PbSnO3 (Fd-3m): calculated and measured properties

Volume: experiment: 15.39 Å³/atom (diffraction) | calculated: DFT (PBEsol) 14.95 Å³/atom; r2SCAN+SOC 14.98 Å³/atom; PET-MAD-S 1.6 (machine-learned potential) 15.01 Å³/atom; r2SCAN+rVV10 14.91 Å³/atom; HSE06 hybrid DFT 14.9 Å³/atom; rev-vdW-DF2 15.3 Å³/atom; r2SCAN meta-GGA 14.97 Å³/atom; DFT-LDA 14.58 Å³/atom; HISS 14.61 Å³/atom
Lattice constant a: experiment: 10.719 Å (diffraction) | calculated: r2SCAN+rVV10 10.61 Å; r2SCAN meta-GGA 10.62 Å
Band gap: experiment: 2.8 eV (powder, UV-vis diffuse reflectance) | calculated: DFT-LDA 0.00 eV; HISS 0.00 eV; r2SCAN+rVV10 0.00 eV; r2SCAN meta-GGA 0.00 eV; r2SCAN+SOC 0.00 eV; DFT (PBEsol) 0.00 eV; rev-vdW-DF2 0.00 eV; mBEEF 0.00 eV; HSE06 hybrid DFT 0.00 eV; N12 0.00 eV